Calculated properties

[MACE-MPA-0+D3(BJ) (machine-learned potential)] Bi₂Sb₂STe₅ (space group Pm, No. 6): cell volume per atom = 31.7 Å³ per atom
[optB86b-vdW] Ge₂STe (space group P2₁/m, No. 11): cell volume per atom = 24.3 Å³ per atom
[PET-OMAD-S+D3(BJ) (machine-learned potential)] MoSeTe (space group Cm, No. 8): cell volume per atom = 20.8 Å³ per atom
[DFT (PBEsol)] YNi₂B₂C (space group I4/mmm, No. 139): cell volume per atom = 10.5 Å³ per atom
[r2SCAN meta-GGA] Na4SeS5 (space group Cm): cell volume per atom = 21.6 Å³ per atom
[PBE+D3(BJ)] sodium lithium carbide (NaLiC₂) (space group Imm2, No. 44): cell volume per atom = 14.8 Å³ per atom
[DFT (PBE)] SnGe (space group Fmmm): cell volume per atom = 24.0 Å³ per atom
[LAK] strontium calcium iridium oxide (SrCaIr₂O₆) (space group Amm2, No. 38) (remark: doubtful): cell volume per atom = 12.3 Å³ per atom
[DFT (PBE)] SnGeC₂Si₈ (space group Cm, No. 8): cell volume per atom = 17.8 Å³ per atom
[MACE-MPA-0 (machine-learned potential)] SnSi₂HfO₈ (space group Pmmm, No. 47): cell volume per atom = 10.2 Å³ per atom
[PET-MAD-S 1.6 (machine-learned potential)] galena (PbS) (space group Fm3̄m, No. 225): cell volume per atom = 26.8 Å³ per atom; vs experiment: volume 26.06 Å³/atom (250 K, diffraction)
[DFT (PBE)] KRb₂Bi intermetallic (space group F4̄3m, No. 216): cell volume per atom = 45.3 Å³ per atom